Simulation summary

La2Pd4GeSb3 (space group P-4m2) was studied in r²SCAN, where its volume equals 22.1 Å³ per atom.
NaZn2GaS4 (space group I-42m) was studied in r²SCAN, where its volume equals 21.2 Å³ per atom.
Within r²SCAN, ScRuRhIn (space group Pmmm) is found to have a volume of 16.3 Å³ per atom.
V2Pd5Pt4 (space group P2/m) was studied in r²SCAN, where its volume equals 15.0 Å³ per atom.
Within r2SCAN+rVV10, La2Au2Sb (space group P4/mbm) is found to have a volume of 26.4 Å³ per atom.
Rb3Mg2H7 (space group I4/mmm) was studied in r²SCAN, where its volume equals 15.8 Å³ per atom.
C17H13NO5 (space group P-1) was studied in r2SCAN+rVV10, where its volume equals 9.2 Å³ per atom.
Sr3CrSbO7 (space group I4mm) was studied in r2SCAN+U, where its volume equals 13.4 Å³ per atom.
In experiments on TlNiO3 (P21/c), the volume is 10.66 Å³/atom (diffraction). thallium nickelate perovskite (space group P21/c) was studied in r2SCAN+U, where its volume equals 10.7 Å³ per atom.
Within r2SCAN+rVV10, Cs2Zn5(HPO4)6·4H2O (space group P-1) is found to have a volume of 11.9 Å³ per atom.
Within r2SCAN+rVV10, Y8InSe4 (space group I4/m) is found to have a volume of 27.2 Å³ per atom.
La3Cu4Si4 (space group Immm) was studied in r²SCAN, where its volume equals 19.1 Å³ per atom.
La2CuGa7 (space group P4mm) was studied in r²SCAN, where its volume equals 19.7 Å³ per atom.
VFe6Ge (space group P4/mmm) was studied in r²SCAN, where its volume equals 12.0 Å³ per atom.
Within r²SCAN, SrMg4In15 (space group P4/mmm) is found to have a volume of 25.0 Å³ per atom.
Within r²SCAN, Sc2Au3 (space group I4/mmm) is found to have a volume of 18.8 Å³ per atom.
Within r²SCAN, Hf3GaCN (space group P-3m1) is found to have a volume of 14.5 Å³ per atom.
Within r2SCAN+rVV10, K4SI2 (space group I4/mmm) is found to have a volume of 43.6 Å³ per atom.
Within r²SCAN, Ce12Re5C15 (space group P-62m) is found to have a volume of 17.0 Å³ per atom.
Ce4YN5 (space group I4/mmm) was studied in r²SCAN, where its volume equals 16.1 Å³ per atom.
Ni7InGe2 (space group I4/mmm) was studied in r²SCAN, where its volume equals 12.9 Å³ per atom.
Ba2AgN (space group R3m) was studied in r2SCAN+rVV10, where its volume equals 28.2 Å³ per atom.
potassium-intercalated graphite (KC8) was studied in r²SCAN, where its volume equals 12.5 Å³ per atom.
Within r2SCAN+rVV10, VTcSe4 (space group Cm) is found to have a volume of 20.3 Å³ per atom.